Simulation summary

Q: What does HSE06 give for tetragonal Pb2XeI2F2 (I4/mmm, no. 139)?
A: The calculated direct band gap is 3.29 eV.

Q: What does r2SCAN+rVV10 give for double perovskite cesium silver indium bromide?
A: The E_form is -1.38 eV/atom.

Q: What does PBE give for Li2MnSiO4 (Pmn21)?
A: The E_form is -2.25 eV/atom.

Task: estimate the r2SCAN result for trigonal FeCu3F6 (P-31m, no. 162).
Answer: calculated direct band gap 0.55 eV

Q: What does r2SCAN+D4 give for monoclinic MoO2(OH)2·H2O (C2, no. 5)?
A: The volume is 10.5 Å³/atom.

Q: What does r2SCAN+rVV10 give for trigonal AgNaI2 (P3m1, no. 156)?
A: The ρ is 4.17 g/cm³, the decomposition energy (negative if stable) is 86 meV per atom and the E_coh is 2.59 eV/atom.

Q: What does r2SCAN give for trigonal ThLu2O4F2 (P-3m1, no. 164)?
A: The volume is 13.2 Å³/atom.

Task: estimate the r2SCAN+rVV10 result for HfVCrAl (F-43m).
Answer: volume 16.3 Å³/atom

Task: estimate the r2SCAN+U result for LiLa2MnO6 (Fm-3m).
Answer: E_form -2.82 eV/atom

Task: estimate the r2SCAN result for orthorhombic Y2CoCH2 (Immm, no. 71).
Answer: volume 13.4 Å³/atom

When NaIO4 (H0_4, tetragonal, I41/a) is measured, the density is 4.174 g/cm³.
Task: estimate the r2SCAN result for NaIO4 (Pnc2).
Answer: ρ 4.64 g/cm³ and E_coh 2.96 eV/atom

Task: estimate the r2SCAN result for orthorhombic GaBa2Si3 (Pmm2, no. 25).
Answer: ρ 4.59 g/cm³, decomposition energy (negative if stable) 22 meV per atom, E_coh 3.97 eV/atom and Fermi-level density of states 0.42 per eV per atom

Q: What does r2SCAN give for cubic PbCaSr (F-43m, no. 216)?
A: The E_form is -0.69 eV/atom.

Task: estimate the r2SCAN+rVV10 result for orthorhombic TlFeAs (Cmme, no. 67).
Answer: net spin moment 0.00 μB/atom

Task: estimate the r2SCAN+D4 result for triclinic SbOCl5 (P-1, no. 2).
Answer: volume 25.3 Å³/atom

Experimentally, CuAlSe2 (I-42d) has a volume of 21.54 Å³/atom (diffraction).
Q: What does r2SCAN give for chalcopyrite copper aluminum diselenide?
A: The volume is 21.6 Å³/atom.